Calculated properties

At the DFT (LDA) level, Co1 Ni1 Si6 Ti1 (P3m1, #156) shows a DOS within ~0.2 eV of E_F of 0.269 states/eV per atom.
According to DFT (r2SCAN), Mg1 O3 Si1 (Cm, #8) has a volume per atom of 10.1 Å³/atom. Experiment gives Mg1 O3 Si1 (Pbca) a volume of 10.41 Å³/atom (diffraction).
At the vdW-DF-C09 level, Co1 Mn1 Pd1 Pt1 (P4mm, #99) (remark: not the ground state) shows a DOS within ~0.2 eV of E_F of 0.928 states/eV per atom, an avg. Fermi velocity v_F of 3.019 10⁵ m/s, a degree of spin polarisation around E_F of -59.53 % and a maximum local spin moment of 3.749 μ_B.
According to DFT (r2SCAN), ordered Ge0.375Si0.625 (Amm2, #38) (+4.5% biaxial strain in the (001) plane) has an energy relative to the unstrained structure of 40.86 meV/atom and an avg. in-plane stress (+ = tension) of 6.561 GPa.
At the DFT (PBEsol) level, Cl6 K2 Mo1 (Fm-3m, #225) shows a magnetic moment per atom of 0.22 Bohr magnetons per atom.
According to MACE-MPA-0 (machine-learned potential), Ag3Cu2NiSn2 (R3m) has a formation energy from the elements of 0.11 eV/atom.
At the GFN1-xTB (tight binding) level, C1 Ge5 Sn2 (R3m, #160) shows a Hill shear modulus of 23.46 GPa, an aggregate Young's modulus Y (VRH) of 63.39 GPa, an elastic constant C11 of 102.7 GPa, an elastic constant C12 of 61.74 GPa, an elastic constant C13 of 46.94 GPa and an elastic constant C33 of 121.8 GPa.
According to DFT (LDA), Cu1 Ga1 Si1 (P4/nmm, #129) has a volume per atom of 15.2 Å³/atom.
At the DFT (PBEsol) level, Al2 In1 N6 Sc3 (Cm, #8) (remark: doubtful) shows an ε(0) of 38.1.
According to DFT (PBEsol), O8 Si1 Zr3 (Pmmm, #47) has a conduction-band effective mass of 0.90 m₀.
At the PET-OMat-S (machine-learned potential) level, As1 Ga3 P2 (P3m1, #156) shows an elastic constant C44 of 40.64 GPa.
At the PET-OMAD-S+D3(BJ) (machine-learned potential) level, ordered GaTe0.25Se0.75 (P3m1, #156) (-2.25% uniaxial strain along [1-100]) shows a volume per atom of 23.8 Å³/atom.
According to DFT (PBE), As1 Cu4 P3 Sn4 (P-43m, #215) has a DOS within ~0.4 eV of E_F of 0.291 states/eV per atom.
According to PET-OMAD-S (machine-learned potential), Al1 Ga4 In1 P6 (Cm, #8) (+1% biaxial strain in the (100) plane) has a volume per atom of 21.3 Å³/atom.
At the DFT (LDA) level, Cu1 I1 (P3m1, #156) (-1% biaxial strain in the (0001) plane) shows a computed E_g^dir of 1.427 eV. In the lab, unstrained Cu1 I1 (γ, F-43m) shows a band gap of 3.1 eV (direct).
At the DFT (PBE) level, Cu1 Rb5 Se3 (P-62m, #189) shows a ρ of 3.244 g cm⁻³, a mean distance to the closest neighbouring atom of 3.003 Å, a cell length a of 9.105 Å, a c lattice constant of 5.189 Å and a mean bond length between the Cu site and its 3 nearest neighbours of 2.447 Å.